formula  symmetry  system  experimental value  functional  remark  result
FeMgO2  Pmmm  -  -  GGA-PBE  -  length of lattice vector a 2.971 Å; lattice parameter b 3.095 Å; c 4.285 Å; density 4.725 g/cm³; mean distance to the closest neighbouring atom 2.142 Å; minimum first-shell distance around O 2.142 Å
Al4AsP3  Amm2  biaxial ε∥ = +2%, (001) plane  -  GGA-PBE  -  length of lattice vector a 4.011 Å; lattice parameter b 8.022 Å; c 10.90 Å; density 2.611 g/cm³; mean distance to the closest neighbouring atom 2.411 Å; minimum first-shell distance around Al 2.397 Å
CaO8V2Zr  I-4m2  -  -  PBE+U  -  length of lattice vector a 7.097 Å; c 6.222 Å
Nb2O5  Pmmn  -  Nb2O5 (phase not stated): density = 4.55 g/cm³  GGA-PBE  -  length of lattice vector a 3.840 Å; lattice parameter b 13.01 Å; c 4.010 Å; density 4.408 g/cm³; mean distance to the closest neighbouring atom 1.864 Å; minimum first-shell distance around O 1.784 Å
AlCoF6Tl  P321  -  -  PBE+U  -  length of lattice vector a 9.341 Å; c 5.036 Å
CdZnTe2  P3m1  +1% biaxial strain in the (0001) plane  -  r²SCAN  -  length of lattice vector a 4.504 Å; c 7.349 Å; density 5.569 g/cm³; mean distance to the closest neighbouring atom 2.709 Å; minimum first-shell distance around Te 2.653 Å; longest Te bond length in the first coordination shell 2.832 Å
SSe6Zn7  Imm2  -  -  GGA-PBEsol  -  length of lattice vector a 3.961 Å; lattice parameter b 27.73 Å; c 5.594 Å; density 5.209 g/cm³; mean distance to the closest neighbouring atom 2.407 Å
Ba2CoMoO6  Fm-3m  -  a = 8.088 Å (295 K, powder X-ray diffraction)  r²SCAN  -  length of lattice vector a 8.057 Å; density 6.675 g/cm³; mean distance to the closest neighbouring atom 2.135 Å; minimum first-shell distance around Mo 1.937 Å; longest Mo bond length in the first coordination shell 1.937 Å
Ag4Br5Na  C2/m  biaxial ε∥ = +0.8%, (001) plane  -  GGA-PBE  -  length of lattice vector a 13.84 Å; lattice parameter b 4.210 Å; c 10.09 Å; density 5.558 g/cm³; mean distance to the closest neighbouring atom 2.901 Å; minimum first-shell distance around Ag 2.874 Å
Cr8Ge3Mn4Si  R-3m  -  -  GGA-PBE  -  length of lattice vector a 4.157 Å; c 40.73 Å
Ca3CdF8  Cmmm  -  -  GGA-PBE  -  length of lattice vector a 7.800 Å; lattice parameter b 11.02 Å; c 3.894 Å; density 3.816 g/cm³; mean distance to the closest neighbouring atom 2.385 Å; minimum first-shell distance around Ca 2.384 Å
AlAsGa3P3  Cm  biaxial ε∥ = +2.4%, (001) plane  -  GGA-PBE  -  length of lattice vector a 8.056 Å; lattice parameter b 8.057 Å; c 6.771 Å; density 3.797 g/cm³; mean distance to the closest neighbouring atom 2.414 Å; minimum first-shell distance around Al 2.397 Å
TaNb2C3  Immm  -0.75% uniaxial strain along [001]  -  r²SCAN  -  length of lattice vector a 3.173 Å; lattice parameter b 4.482 Å; c 9.427 Å; density 9.977 g/cm³; mean distance to the closest neighbouring atom 2.228 Å; minimum first-shell distance around Ta 2.217 Å
NiPdTe4  P2/m  biaxial ε∥ = +1.5%, (001) plane  -  PBE+D3(BJ)  -  length of lattice vector a 5.149 Å; lattice parameter b 3.989 Å; c 6.787 Å; density 8.048 g/cm³; mean distance to the closest neighbouring atom 2.611 Å; minimum first-shell distance around Pd 2.698 Å
Tb4CoCd  F-43m  -  -  GGA-PBE  -  length of lattice vector a 13.48 Å
Y2Ga2AlInN6  P1  +0.8% biaxial strain in the (001) plane  -  GGA-PBE  -  length of lattice vector a 6.098 Å; lattice parameter b 8.114 Å; c 8.022 Å; density 5.296 g/cm³; mean distance to the closest neighbouring atom 2.017 Å; minimum first-shell distance around Ga 1.937 Å
Nb  -  external pressure of 4 GPa  Nb (bc cubic, Im-3m) at ambient pressure: density = 8.57 g/cm³ (293 K); Nb (bcc, Im-3m) at ambient pressure: a = 3.294 Å (293 K, X-ray diffraction)  GGA-PBE  -  length of lattice vector a 3.281 Å; density 8.733 g/cm³; mean distance to the closest neighbouring atom 2.842 Å; minimum first-shell distance around Nb 2.842 Å; longest Nb bond length in the first coordination shell 2.842 Å; volumetric change -2.185 %
hcp Zn  P63/mmc  external pressure of 2 GPa  Zn (hcp, P63/mmc) at ambient pressure: density = 7.14 g/cm³ (293 K); Zn (hex, P63/mmc) at ambient pressure: a = 2.66 Å  GGA-PBEsol  -  length of lattice vector a 2.600 Å; c 4.737 Å; density 7.829 g/cm³; mean distance to the closest neighbouring atom 2.600 Å; minimum first-shell distance around Zn 2.600 Å; longest Zn bond length in the first coordination shell 2.804 Å
BaHf2O6Sr  P4/mmm  -  -  GGA-PBE  -  length of lattice vector a 4.166 Å; c 8.331 Å; density 7.787 g/cm³; mean distance to the closest neighbouring atom 2.247 Å; minimum first-shell distance around Hf 2.057 Å; longest Hf bond length in the first coordination shell 2.109 Å
Fe3Al  Fm-3m  -  a = 5.793 Å (D03, XRD), density = 6720 kg/m³ (DO3, nominal Fe3Al, alloy listed with about 2.5 wt% Cr and 1 wt% Nb)  GGA-PBEsol  -  length of lattice vector a 5.686 Å; density 7.028 g/cm³; mean distance to the closest neighbouring atom 2.462 Å
L12 MnNi3  -  -2% strain applied along the [111] axis  unstrained MnNi3 (Pm-3m): a = 3.59 Å (295 K)  GGA-PBE  -  length of lattice vector a 3.552 Å; density 8.560 g/cm³; mean distance to the closest neighbouring atom 2.492 Å; minimum first-shell distance around Mn 2.492 Å; longest Mn bond length in the first coordination shell 2.532 Å; average lateral strain 0.429 %
Ba2O6SnTa  P4/mmm  biaxial ε∥ = +3%, (001) plane  -  GGA-PBEsol  -  length of lattice vector a 4.227 Å; c 16.32 Å; density 7.636 g/cm³; mean distance to the closest neighbouring atom 2.228 Å; minimum first-shell distance around O 1.959 Å; longest O bond length in the first coordination shell 2.130 Å
CuKS4Y2  Cmcm  biaxial ε∥ = +0.5%, (001) plane  CuKS4Y2 (Cmcm): a = 3.947, b = 13.345, c = 13.668 Å (153 K, X-ray diffraction, on the paper's own axes)  GGA-PBEsol  -  length of lattice vector a 3.919 Å; lattice parameter b 13.39 Å; c 13.47 Å; density 3.840 g/cm³; mean distance to the closest neighbouring atom 2.556 Å; minimum first-shell distance around K 3.075 Å
BiPb  P4/mmm  biaxial ε∥ = -2%, (110) plane  -  GGA-PBE  doubtful: the k-mesh, or the interpolation on it, may be too coarse  length of lattice vector a 3.564 Å; c 5.069 Å; mean distance to the closest neighbouring atom 3.525 Å; minimum first-shell distance around Pb 3.525 Å; longest Pb bond length in the first coordination shell 3.623 Å; out-of-plane strain ε⊥ for the (110) orientation 3.577 %
trigonal Te  -  -  a = 4.45, c = 5.91 Å (298 K), density = 6.2 g/cm³ (A8, 293 K)  DFT-LDA  -  length of lattice vector a 4.255 Å; c 5.916 Å; density 6.852 g/cm³; mean distance to the closest neighbouring atom 2.892 Å
Co2Ir2NiCu3  P1  +1.6% biaxial strain in the (001) plane  -  GGA-PBE  -  length of lattice vector a 4.577 Å; lattice parameter b 5.292 Å; c 8.503 Å; density 12.32 g/cm³; mean distance to the closest neighbouring atom 2.513 Å; minimum first-shell distance around Co 2.441 Å
CrMnO8V2  C2/m  -  -  DFT-LDA  -  length of lattice vector a 8.063 Å; lattice parameter b 5.506 Å; c 5.978 Å; density 4.216 g/cm³; mean distance to the closest neighbouring atom 1.737 Å; lattice parameter β (conventional cell) 91.27 °
Co3Pd  C2/m  +1.5% biaxial strain in the (001) plane  -  GGA-PBEsol  -  length of lattice vector a 8.925 Å; lattice parameter b 5.177 Å; c 4.338 Å; density 9.964 g/cm³; mean distance to the closest neighbouring atom 2.448 Å; minimum first-shell distance around Co 2.407 Å
β-NOTa  -  -3.6% strain applied along the [001] axis  NOTa (baddeleyite (monoclinic), P21/c): a = 4.967, b = 5.035, c = 5.183 Å (300 K, powder XRD, on the paper's own axes)  r²SCAN  -  length of lattice vector a 5.003 Å; lattice parameter b 5.100 Å; c 5.008 Å; density 11.11 g/cm³; mean distance to the closest neighbouring atom 2.037 Å; minimum first-shell distance around Ta 2.031 Å
Cd4S4SeZn  Cm  -2.4% strain applied along the [010] axis  -  GGA-PBEsol  -  length of lattice vector a 13.56 Å; lattice parameter b 3.969 Å; c 10.08 Å; density 5.034 g/cm³; mean distance to the closest neighbouring atom 2.449 Å; minimum first-shell distance around Se 2.598 Å
NaLi3V2F12  P1  -  -  PBE+U  -  length of lattice vector a 5.113 Å; lattice parameter b 5.138 Å; c 9.510 Å
Al5Zn2  C2/m  -  -  r²SCAN  -  length of lattice vector a 9.316 Å; lattice parameter b 2.843 Å; c 8.292 Å; density 4.037 g/cm³; mean distance to the closest neighbouring atom 2.776 Å; lattice parameter β (conventional cell) 95.56 °